C23H12F3NO6S4 (P-1): calculated and measured properties

Volume
- calculated, PET-OMat-S+D3(BJ) (machine-learned potential): 11.25 Å³/atom
- calculated, rVV10: 11.12 Å³/atom
- measured: 12.19 Å³/atom (300 K, diffraction)